Simulation summary

MgCd3Zn2S6 (space group P3m1) by HSE06 => calculated bandgap 2.51 eV
La2NiSb (space group Pnma) by r2SCAN => bulk elastic modulus 56 GPa
C26H16O2 (space group P21/c), +3% (010) biaxial strain by r²SCAN+D3(BJ)-ATM => V/N 10.1 Å3/atom; vs lab value: unstrained C26H16O2 (P21/c): volume = 10.26 Å³/atom (296 K, diffraction)
In2Se3S2 (space group Cm) by r²SCAN+D3(BJ) => electron effective mass 0.25 m_e
GeTiO3 (space group P4mm), cell parameters taken from GeZrO3 by HSE06 => calculated Eg (direct) 4.046 eV, median photon energy hν for optical transitions 7.701 eV
C2I4O2Pt2 (space group C2/c), -2.25% (001) biaxial strain by optB88-vdW (remark: doubtful) => electron effective mass 2.41 m_e
Ga4TeSeS2, two-dimensional structure by LDA => calculated Eg (direct) 1.528 eV
Ruddlesden–Popper K3Cd2F7 (space group I4/mmm) by PBEsol => strong-absorption onset (α = 10 μm⁻¹) 5.309 eV, reflectance at 589 nm 4.316 %, real part of the complex refractive index at 589 nm 1.524, imaginary part of the refractive index at 589 nm 0.000, real part of the complex refractive index at 193 nm 1.608, imaginary part of the refractive index at 193 nm 0.357
Zr3WSe6 (space group R-3) by r2SCAN => crystal density 6.976 g/cm3, mean nearest-neighbour distance 2.634 Å, a 6.569 Å, unit-cell parameter c 17.80 Å, average nearest-neighbor distance at the 6-coordinate W site 2.599 Å
Al2TeS (space group P4/mmm) by r2SCAN => DOS within ~0.2 eV of EF 0.327 states/eV per atom, mean Fermi velocity ⟨vF⟩ 8.627 10⁵ m/s
B2 Mo0.5W0.5 (space group Pm-3m) by PBEsol+DMFT => max. long-lived d moment (PM state) 0.065 μ_B, maximum equal-time d-shell moment 1.710 μ_B, QP mass enhancement 1.056
Sn4S5Te3 (space group P3m1) by rev-vdW-DF2 => formation energy per atom -0.30 eV/atom